First-principles data

According to SevenNet-l3i5 (machine-learned potential), SbTaBi2Cl2 (P-6m2) (remark: doubtful: it includes the strain energy of another functional's geometry) has a ΔEf of -0.03 eV atom⁻¹.
According to WC, YAlGe (Cmcm) has a near-Fermi-level density of states (DOS, window half-width ≈ 0.2 eV) of 0.263 states/eV per atom.
At the PBE+D3(BJ) level, Cu2CdSnO4 (C2/m) shows a volume of 14.5 Å3/atom.
According to r2SCAN meta-GGA, CaLaAg4Ge4 (C2/m) (on the lattice of CaLaCu4Ge4) has a near-Fermi-level density of states (DOS, window half-width ≈ 0.2 eV) of 0.266 states/eV per atom.
At the r2SCAN meta-GGA level, ThNi₅ (P6/mmm) shows a net magnetic moment μ of 0.23 Bohr magnetons per atom.
At the DFT (PBEsol) level, Si3C2Ge (P3m1) (at 6 GPa) shows a volume of 12.5 Å3/atom.
At the DFT (PBE) level, Hf2ZrTiO8 (P-4m2) (at 1.5 GPa) shows a dilatation ΔV/V of -0.905 %.
According to PET-OMat-S (machine-learned potential), InGa₂Sb₃ (P3m1) has a ΔEf of -0.11 eV atom⁻¹.
According to PET-MAD-S 1.6 (machine-learned potential), AgInSe2 (R3m) has a volume of 28.2 Å3/atom. In the lab, AgInSe2 (I-42d) shows a volume of 27.00 Å³/atom (diffraction).
At the HSE06 hybrid DFT level, a 2D sheet of ScBiSb₂Te₆ (under an in-plane biaxial strain of +1%) (remark: doubtful) shows a CBM depth below vacuum of 3.95 eV.
According to DFT (PBEsol), Pd₂LiAg₃H₄ (Amm2) has a volume of 10.6 Å3/atom.
According to HSE06@PBE, beta-antimony(III,V) oxide (+3% uniaxial strain parallel to [100]) has a calculated VBM–CBM gap of 3.22 eV. In experiments on unstrained SbO2 (Pna21), the band gap is 3.26 eV (powder, UV-vis absorption at room temperature).